DFT results

In the lab, CdS (F-43m) shows a volume of 24.81 Å³/atom (diffraction).
Task: estimate the LDA result for CdS in P63mc.
Answer: cell volume per atom 24 Å³ per atom

In the lab, unstrained NaH4N3C3O4 (P-1) shows a volume of 9.97 Å³/atom (296 K, diffraction).
Q: What does PET-MAD-S 1.6+D3(BJ) (machine-learned potential) give for NaH4N3C3O4 in P-1 (-1% uniaxial strain along [001])?
A: The cell volume per atom is 10 Å³ per atom.

Task: estimate the PBE+D3(BJ) result for HfSnS2Se2 in Pm.
Answer: cell volume per atom 24 Å³ per atom

Task: estimate the PBE result for Cu2SnF6 in P-31m.
Answer: cell volume per atom 13 Å³ per atom